Formula & Symmetry & System & Functional & Remark & Theoretical VBM–CBM gap [eV] & experimental value \\
\hline
orthorhombic Ag$_2$ZnScF$_7$ & Imm2 & - & HSE06 hybrid DFT & - & 4.0 & - \\
HoFe3(BO3)4 & R32 & - & r2SCAN+U & 4f levels left out & 2.7 & - \\
RuB & P-6m2 & - & r2SCAN meta-GGA & - & 0.0 & - \\
cubic Zn$_4$Se$_3$S & P$\bar{4}$3m & - & HSE06 hybrid DFT & - & 2.5 & - \\
CuZn2GaTe4 & I-42m & - & DD-r2SCANH with spin-orbit coupling & - & 1.5 & - \\
tetragonal Ba$_2$MoO$_4$ & I4/mmm & - & HSE06 hybrid DFT & - & 0.0 & - \\
tetragonal ZnIn$_2$Te$_4$ (zinc indium telluride) & I$\bar{4}$ & - & DD-r2SCANH with spin-orbit coupling & - & 1.6 & band gap = 1.4 eV (roughly, a direct gap, at an unstated temperature, by optical absorption) \\
2H-niobium(IV) sulfide & - & ISPIN = 1 & r2SCAN meta-GGA & - & 0.0 & NbS2 (P63/mmc): band gap = 0 eV (a metal, no gap) \\
Ca3Au2Pb3 & P-62m & - & r2SCAN meta-GGA & - & 0.0 & - \\
BaAlBO4 & Cm & - & DD-r2SCANH with spin-orbit coupling & - & 7.9 & - \\
orthorhombic NaTbCdTe$_3$ & Cmcm & - & HSE06 hybrid DFT & 4f levels left out & 2.1 & - \\
monoclinic TiTa$_2$Se$_4$ & C2/m & - & r2SCAN meta-GGA & - & 0.0 & - \\
tetragonal CeRhGe$_3$ & I4mm & - & r2SCAN meta-GGA & - & 0.0 & band gap = 0 eV (BaNiSn3 type, a metal, no gap) \\
triclinic MoTe$_6$O$_6$F$_{30}$ & P$\bar{1}$ & - & G0W0 with spin-orbit coupling & - & 5.4 & - \\
PbHg7Zn24S32 & Cm & - & HSEsol & - & 1.9 & - \\
monoclinic Ga$_8$Te$_{12}$Se$_3$ & C2/c & - & HSE06 hybrid DFT & - & 1.2 & - \\
Pt11TiS24 & R-3 & - & HSE06 hybrid DFT & - & 1.0 & - \\
rhombohedral Ge$_5$Te$_6$ & R$\bar{3}$m & - & r2SCAN+D4 & - & 0.0 & - \\
SrLa2WO7 & P21/c & - & HSE06 hybrid DFT & - & 4.3 & - \\
tetragonal GeSi$_3$ & P$\bar{4}$m2 & - & r2SCAN+rVV10 & - & 0.5 & - \\
1:2 ordered perovskite barium magnesium tantalum oxide & - & - & HSE06 hybrid DFT & - & 4.9 & - \\
CdInAsS & R3m & - & HSE06+D3 & - & 1.0 & - \\
Cs2NaCrF6 & R-3m & - & r2SCAN+rVV10 & - & 3.6 & - \\
orthorhombic KAlSb$_4$ & Pnma & - & r2SCAN+rVV10 & - & 0.5 & - \\
cubic Dy$_3$Au$_3$As$_4$ & I$\bar{4}$3d & - & HSE06 hybrid DFT & 4f levels left out & 1.2 & - \\
tetragonal K$_3$O(NO$_2$) & I4cm & - & r2SCAN meta-GGA & - & 0.3 & - \\
orthorhombic BeGeN$_2$ & Pna2$_1$ & - & HSE06 hybrid DFT & - & 5.0 & BeGeN2 (Pmc21): band gap = 4.9 eV (powder, diffuse reflectance) \\
orthorhombic CaRh$_2$O$_4$ & Pnma & - & HSE06 hybrid DFT & - & 2.8 & - \\
Sn4SCl6 & Cm & - & r2SCAN+rVV10 & - & 2.3 & - \\
tetragonal TlGaSe$_2$ (thallium gallium selenide) & I4/mcm & - & G0W0 with spin-orbit coupling & - & 1.4 & TlGaSe2 (monoclinic, C2/c): band gap = 1.95 eV (indirect) \\
monoclinic Cu$_4$Rh$_3$Sb(SO$_4$)$_8$ & C2/m & - & HSE06 hybrid DFT & - & 1.8 & - \\
monoclinic Mg$_4$ZnO$_5$ & C2/m & - & HSE06+D3 & - & 5.7 & - \\